{"formula": "φ-AgIn2", "sg": "I4/mcm", "case": "Sc substituting for Ag, 1 in 8", "xc": "r2SCAN", "average bond length at the dopant site (10 nearest neighbors) [angstrom]": 3.007, "ΔV/V (per-atom volumes) [%]": 1.662}
{"formula": "delta′-NbN", "case": "point defect Lu_Nb, 1-in-18 replacement", "xc": "r2SCAN", "lattice constant a [angstrom]": 2.988, "lattice constant c [angstrom]": 5.563, "average bond length at the dopant site (6 nearest neighbors) [angstrom]": 2.284, "ΔV/V (per-atom volumes) [%]": 0.934}
{"formula": "Ta2GaC MAX phase", "sg": "P63/mmc", "case": "Co substituting for Ta, 1 in 16", "xc": "LDA", "remark": "doubtful: it includes the strain energy of another functional's geometry", "substitution energy [eV]": 1.9}
{"formula": "Ba2WO5 (barium tungsten oxide)", "sg": "Pnma", "case": "point defect Pb_W, 1-in-4 replacement", "xc": "PBEsol", "computed largest energy gap near the Fermi level [eV]": 1.486, "computed E_gap (HOMO-LUMO) [eV]": 1.486, "observed": "undoped Ba2WO5 (Pnma): band gap = 3.9 eV (powder, UV-vis diffuse reflectance)"}
{"formula": "Ti3Nb2Ru5 intermetallic", "sg": "P4/mmm", "xc": "PET-OMat-S (machine-learned potential)", "isotropic shear modulus μ (Hill approximation) [GPa]": 86.39, "Hill-averaged Young's modulus [GPa]": 228.5, "elastic constant C11 [GPa]": 348.8, "elastic constant C12 [GPa]": 127.7, "elastic constant C13 [GPa]": 166.3, "elastic constant C33 [GPa]": 315.2}
{"formula": "AgCuHgSnS4", "sg": "I-4", "case": "Bi substituting for Sn, 1 in 4", "xc": "HSE06", "computed largest energy gap near the Fermi level [eV]": 0.649, "computed E_gap (HOMO-LUMO) [eV]": 0.000}
{"formula": "Ga4Al2PAs5", "sg": "R3", "case": "point defect Sb_P, 1-in-4 replacement", "xc": "HSE06", "computed largest energy gap near the Fermi level [eV]": 1.608, "computed E_gap (HOMO-LUMO) [eV]": 1.608}
{"formula": "PbSnPo2", "sg": "R-3m", "case": "(10-10) surface, 8.0 Å film", "xc": "HISS", "remark": "doubtful: it includes the strain energy of another functional's geometry", "surface formation energy [J/m2]": 0.3}
{"formula": "Mo2GeSi3", "sg": "P4mm", "case": "(110) surface, 9.1 Å thick film", "xc": "LDA (VWN)", "remark": "doubtful: it includes the strain energy of another functional's geometry", "surface formation energy [J/m2]": 2.4}
{"formula": "NbRh4Al5 intermetallic", "sg": "P4/mmm", "case": "(110) surface, 4.2 Å thick film", "xc": "r2SCAN", "surface formation energy [J/m2]": 2.0}
{"formula": "CaZnIn5 intermetallic", "sg": "P4/mmm", "case": "point defect Ga_In (12-fold site), 1-in-20 replacement", "xc": "PET-OMAD-S (machine-learned potential)", "substitution energy [eV]": 0.1}
{"formula": "Hf5Te4 (hafnium telluride)", "sg": "I4/m", "case": "point defect P_Te, 1-in-12 replacement", "xc": "optPBE-vdW", "substitution energy [eV]": -0.6}
{"formula": "Ti2Rh intermetallic", "sg": "I4/mmm", "case": "point defect Ta_Rh, 1-in-9 replacement", "xc": "r2SCAN", "density of electronic states g(E) within roughly 0.4 eV on either side of the Fermi level [states/eV per atom]": 0.854}
{"formula": "Y4HfN5 (yttrium hafnium nitride)", "sg": "I4/m", "case": "point defect S_N (next to 2 Hf and 4 Y), 1-in-15 replacement", "xc": "MACE-MPA-0 (machine-learned potential)", "substitution energy [eV]": 0.8}
{"formula": "Ta5S8 (tantalum sulfide)", "case": "point defect Nb_Ta (site 1 of 3) in a sheet, 1-in-10 replacement", "xc": "vdW-DF-cx", "remark": "doubtful: it includes the strain energy of another functional's geometry", "substitution energy [eV]": -0.4}
{"formula": "Zr6N5 (zirconium nitride)", "sg": "C2/m", "case": "point defect F_N (site 1 of 3), 1-in-15 replacement", "xc": "HSE12s", "density of electronic states g(E) within roughly 0.4 eV on either side of the Fermi level [states/eV per atom]": 0.317}
{"formula": "Hg4ZnSeTe4", "sg": "I-4", "case": "neutral point defect Vac_Te, 30 atoms/cell", "xc": "r2SCAN", "computed largest energy gap near the Fermi level [eV]": 0.617, "computed E_gap (HOMO-LUMO) [eV]": 0.617}
{"formula": "Sn5Ge7", "sg": "P-4m2", "case": "P substituting for Ge (site 4 of 4), 1 in 14", "xc": "r2SCAN+SOC", "density of electronic states g(E) within roughly 0.4 eV on either side of the Fermi level [states/eV per atom]": 0.187}
{"formula": "In4SbTe3", "sg": "I4/mmm", "xc": "r2SCAN", "enthalpy of formation [eV/atom]": -0.3}
{"formula": "Ru3Co2Ni2 intermetallic", "sg": "R-3m", "xc": "PBEsol", "lowest ω_opt(Γ) (< 0 if imaginary) [cm-1]": 69.65}
{"formula": "Zn2VO4 (zinc vanadium oxide)", "sg": "Fd-3m", "xc": "r2SCAN", "enthalpy of formation [eV/atom]": -2.0}
{"formula": "InGaAl2N4 (indium gallium aluminum nitride)", "sg": "P-42c", "case": "neutral point defect Vac_Ga, relative to the pure elements, supercell of 32 atoms", "xc": "LDA", "remark": "doubtful: it includes the strain energy of another functional's geometry", "formation enthalpy [eV]": 7.5}
{"formula": "RhAlCl6", "case": "Pt substituting for Rh in a sheet, 1 in 4", "xc": "HSEsol", "computed largest energy gap near the Fermi level [eV]": 2.045, "computed E_gap (HOMO-LUMO) [eV]": 2.045, "net magnetic moment of the simulation cell (spin only) [μB]": 1, "highest spin magnetic moment among all atomic sites [μB]": 0.547}
{"formula": "NiAs-type TiSe", "sg": "P63/mmc", "case": "point defect Hf_Ti, 1-in-18 replacement", "xc": "r2SCAN+rVV10", "substitution energy [eV]": 0.2}